First-principles data

YMoN3 in Ama2; PET-MAD-S 1.6 (machine-learned potential) (remark: without LO-TO splitting); maximum zone-center phonon frequency (no LO-TO splitting) 909 cm⁻¹
layered MoLiO2 in R-3m; HSE12s (remark: without LO-TO splitting); maximum zone-center phonon frequency (no LO-TO splitting) 699 cm⁻¹
hexagonal Al2Pt4TiY in P-6m2; DFT-PBEsol (remark: without LO-TO splitting); maximum zone-center phonon frequency (no LO-TO splitting) 337 cm⁻¹
MoCl6 in P-31m, at 1.5 GPa; DFT (LDA) (remark: without LO-TO splitting); maximum zone-center phonon frequency (no LO-TO splitting) 408 cm⁻¹
HfPtS4 in P-3m1, -2% biaxial strain in the (0001) plane; HSE06+D3 (remark: without LO-TO splitting); maximum zone-center phonon frequency (no LO-TO splitting) 357 cm⁻¹
trigonal Hg5MgSe4Te2 in P3m1, biaxially strained by +1% in the (0001) plane; DFT-PBEsol (remark: without LO-TO splitting); maximum zone-center phonon frequency (no LO-TO splitting) 243 cm⁻¹
tetragonal HfSn2O4 in P42/mbc; DFT-r2SCAN (remark: without LO-TO splitting); maximum zone-center phonon frequency (no LO-TO splitting) 661 cm⁻¹
SnPb4Se2Te3 in R3m; DFT-r2SCAN (remark: without LO-TO splitting); maximum zone-center phonon frequency (no LO-TO splitting) 139 cm⁻¹
orthorhombic BaSi2, biaxially strained by +1.6% in the (010) plane; DFT-r2SCAN (remark: without LO-TO splitting); maximum zone-center phonon frequency (no LO-TO splitting) 502 cm⁻¹ [lab value: BaSi2 (orthorhombic, Pnma): highest zone-centre phonon 486 cm⁻¹ (film, Raman microscopy)]
cubic Mn4ZrTa in F-43m; DFT-HSE06 (remark: doubtful; without LO-TO splitting); maximum zone-center phonon frequency (no LO-TO splitting) 358 cm⁻¹
Rb2NaCaF6 in Fm-3m, at 12 GPa; DFT-PBEsol (remark: without LO-TO splitting); maximum zone-center phonon frequency (no LO-TO splitting) 562 cm⁻¹
tetragonal ordered Ga0.8Al0.2As in I-4; GFN1-xTB (tight binding) (remark: without LO-TO splitting); maximum zone-center phonon frequency (no LO-TO splitting) 317 cm⁻¹
tetragonal CuPdHf2 in P4/mmm; DFT-PBEsol (remark: without LO-TO splitting); maximum zone-center phonon frequency (no LO-TO splitting) 159 cm⁻¹
cubic BiPdCa in F-43m; DFT (LDA) (remark: without LO-TO splitting); maximum zone-center phonon frequency (no LO-TO splitting) 195 cm⁻¹
rhombohedral CuAgF6 in R-3; DFT-r2SCAN (remark: doubtful; without LO-TO splitting); maximum zone-center phonon frequency (no LO-TO splitting) 514 cm⁻¹
triclinic ordered BaZn0.75Hg0.25As in P1; DFT-PBEsol (remark: without LO-TO splitting); maximum zone-center phonon frequency (no LO-TO splitting) 178 cm⁻¹